Computed values

formula  symmetry  case  method  remark  result  experiment
Zn6S3Se2Te  Cm, No. 8  neutral Te_S (site 1 of 3), supercell size: 36 atoms  HSE06  -  theoretical maximum gap around the Fermi energy 2.023 eV; theoretical energy of the lowest unoccupied state relative to the highest occupied state 2.023 eV  -
Hf2GeSiO8  Cmm2, No. 35  In_Si, 1 of 4 replaced  r2SCAN  -  cell parameter a 6.510 Å; b lattice parameter 6.538 Å; lattice parameter c 6.111 Å; average distance from the dopant site to its 6 nearest neighbors 2.117 Å; change in cell volume per atom 3.510 %  -
lithium beryllium arsenide LiBeAs  P6_3mc, No. 186  (11-20) facet, d_slab = 3.8 Å  HISS  -  electron affinity χ 2.40 eV  -
calcium manganese nickel oxide Ca3MnNiO6  R-3c, No. 167  -  r2SCAN-L  not the ground state  largest local spin magnetic moment μ_spin 2.631 μ_B  ordered moment = 2.2 μB (for Mn, neutron powder diffraction)
calcium magnesium nickel germanide CaMgNiGe2  I-4m2, No. 119  Sr_Ca, 1 of 5 replaced  r2SCAN  -  substitution energy E_sub 0.12 eV  -
Fe-Ir-Co compound FeIrCo4  Pmmm, No. 47  -  HSE06  not the ground state  theoretical energy gap 0.00 eV  -
hafnium titanium aluminum carbide HfTi3Al2C2  P3m1, No. 156  Mg_Ti (site 3 of 3), 1 of 12 replaced  r2SCAN+SOC  -  substitution energy E_sub 2.43 eV  -
molybdenum rhenium tin sulfide MoReSn2S8  P1, No. 1  -  r2SCAN+rVV10  -  cell parameter a 3.332 Å; b lattice parameter 6.196 Å; lattice parameter c 12.39 Å  -